We ran r2SCAN meta-GGA on tetragonal YZr2N3 [I4/mmm] ((001) biaxial strain, ε = +0.5%) and found that its lattice constant a is 3.328 Å, its lattice constant c is 13.98 Å, its density is 6.722 g/cm³, its mean distance to the nearest neighbour is 2.283 Å, its shortest distance from Y to its first shell of neighbours is 2.353 Å and its longest distance from Y to its first shell of neighbours is 2.395 Å. As measured, unstrained WO3 (Pm-3m) has a = 3.772 Å (powder). As measured, unstrained WO3 (monoclinic, P21/c) has a density of 7.2 g/cm³. When cubic tungstic oxide ((111) biaxial strain, ε = +2.4%) is calculated with HSE06 hybrid DFT, the lattice constant a is 3.809 Å, the density is 6.976 g/cm³, the mean distance to the nearest neighbour is 1.905 Å, the shortest distance from W to its first shell of neighbours is 1.905 Å, the longest distance from W to its first shell of neighbours is 1.905 Å and the strain normal to the (111) plane is -2.754 %. When MgRuO4 [Pnc2] is calculated with r2SCAN meta-GGA, the lattice constant a is 5.031 Å, the lattice constant b is 4.495 Å, the lattice constant c is 5.566 Å, the density is 4.997 g/cm³, the mean distance to the nearest neighbour is 1.877 Å and the shortest distance from Mg to its first shell of neighbours is 2.016 Å. When rhombohedral BeCd3S2Se2 [R3m] is calculated with r2SCAN meta-GGA, the lattice constant a is 4.063 Å, the lattice constant c is 40.49 Å, the density is 4.891 g/cm³, the mean distance to the nearest neighbour is 2.417 Å, the shortest distance from Cd to its first shell of neighbours is 2.515 Å and the longest distance from Cd to its first shell of neighbours is 2.627 Å. When Y3InS6 [R3] is calculated with r2SCAN meta-GGA, the lattice constant a is 6.831 Å, the lattice constant c is 18.29 Å, the density is 3.868 g/cm³ and the mean distance to the nearest neighbour is 2.654 Å. We ran HSE06+D3 on monoclinic C2HgN2Se2 [P21/c] and found that its lattice constant a is 6.115 Å, its lattice constant b is 4.319 Å, its lattice constant c is 12.00 Å, its density is 4.306 g/cm³, its mean distance to the nearest neighbour is 1.540 Å and its β of the conventional cell is 92.17 °. We ran r2SCAN meta-GGA on tetragonal Nb2Mo [I4/mmm] and found that its lattice constant a is 3.230 Å, its lattice constant c is 9.840 Å, its density is 9.112 g/cm³ and its mean distance to the nearest neighbour is 2.777 Å. In experiments on La2SbO2 (I4/mmm), a = 4.067, c = 13.705 Å (anti-ThCr2Si2 type tetragonal, powder). When tetragonal La2SbO2 [I4/mmm] is calculated with DFT (PBEsol), the lattice constant a is 4.006 Å, the lattice constant c is 13.86 Å, the density is 6.443 g/cm³ and the mean distance to the nearest neighbour is 2.600 Å.